PBE+D3(BJ) run on GeP in C2/m, No. 12, isolated sheet, 2 layers thick finished: conduction band minimum below the vacuum level = 4.21 eV
LDA run on Bi₂Sb₂Se₃Te₃ in Cm, No. 8, isolated sheet, 2 layers thick (remark: doubtful) finished: VBM depth below vacuum = 5.54 eV
r2SCAN+D4 run on wurtzite CdO(112̄0) in P6₃mc, No. 186, 7.3 Å thick finished: conduction band minimum below the vacuum level = 5.12 eV
PBE run on alpha-LiAlO₂ in R3̄m, No. 166 finished: volume = 8.3 Å3/atom [observed: LiAlO2 (P41212): volume 10.43 Å³/atom (345 K, diffraction)]
EAM (force field) run on FePtNi₂(1 1 0) in Pmmm, No. 47, 8.4 Å thick finished: surface energy = 2.19 J m⁻²
PET-OMAD-S (machine-learned potential) run on WMoGeSi3 in Amm2, (010) surface, 4.6 Å film finished: surface energy = 2.05 J m⁻²
PBE+D3(BJ) run on Bi2Sb2S3Te3 in Cm finished: a-axis length = 7.167 Å, unit cell dimension b = 4.136 Å, unit-cell edge length c = 19.24 Å, mass density = 6.694 g/cm^3, mean nearest-neighbor separation = 2.860 Å, average distance from Te to its 3 nearest neighbors = 3.085 Å
r2SCAN+rVV10 run on WS₂ in P6₃/mmc, No. 194, isolated sheet, thickness 1 layer finished: cleavage energy = 0.37 J m⁻²
PBEsol run on Fe₂Co(0 1 0) in Fmmm, No. 69, 6.0 Å thick finished: surface energy = 2.75 J m⁻²
PBE run on PtAgCu₃(112̄0) in R3m, No. 160, 4.1 Å thick finished: density of electronic states g(E) within roughly 0.2 eV on either side of the Fermi level = 0.651 states/eV per atom
PBE+D3(BJ) run on tetradymite-type Bi₂Te₂Se, isolated sheet, thickness 1 layer finished: conduction band minimum below the vacuum level = 4.46 eV
PBE run on A15 Ti₃Ir in Pm3̄n, No. 223, neutral titanium vacancy, supercell of 32 atoms, under titanium-rich conditions finished: defect formation energy = 2.19 eV
optB88-vdW run on CuInSSe(0 1 0) in Cc, No. 9, 4.1 Å thick finished: VBM depth below vacuum = 5.51 eV
PBE run on TaSiC₂ in P3m1, No. 156, arsenic atom occupying a carbon lattice site (next to 1 Si and 3 Ta), 6.25% As doping finished: density of electronic states g(E) within roughly 0.4 eV on either side of the Fermi level = 0.278 states/eV per atom
PBEsol run on Ru(1 1 1) in Fm3̄m, No. 225, 13.0 Å thick finished: surface energy = 2.74 J m⁻²
PBEsol run on Nb₄C₅ in I4/m, No. 87 finished: mass density = 6.721 g/cm^3, mean nearest-neighbor separation = 2.150 Å, a-axis length = 6.987 Å, unit-cell edge length c = 4.370 Å, average distance from C to its 4 nearest neighbors = 2.186 Å
r2SCAN+D3(BJ) run on CdI2-type MgBr₂, isolated sheet, 2 layers thick finished: conduction band minimum below the vacuum level = 2.17 eV
HSE06 run on KLaTi₂O₆ in Fm3̄m, No. 225 finished: calculated bandgap = 3.17 eV
PBE run on CrMnTe2 in R3m finished: volume = 31.2 Å3/atom
rev-vdW-DF2 run on ZrSnS₄ in C2/m, No. 12 finished: ΔE_f = -1.04 eV/atom
rev-vdW-DF2 run on SiMoN₂H₄ in Amm2, No. 38, isolated sheet, 2 layers thick finished: VBM depth below vacuum = 6.48 eV
HSE06@PBE run on SnSeS in Imma, No. 74 finished: calculated bandgap = 0.97 eV [observed: SnSeS (alloy, P-3m1): band gap 1.59 eV (nanostructure, diffuse reflectance)]
PBE run on BiSbS₃, isolated sheet finished: calculated largest eigenvalue gap in the neighborhood of the Fermi level = 0.819 eV, calculated energy of the lowest unoccupied state relative to the highest occupied state = 0.819 eV
PBEsol run on HfTiZr2O8 in C222, neutral O vacancy (next to 1 Hf and 2 Zr), 36-atom cell, from the pure elements finished: defect formation energy = 6.47 eV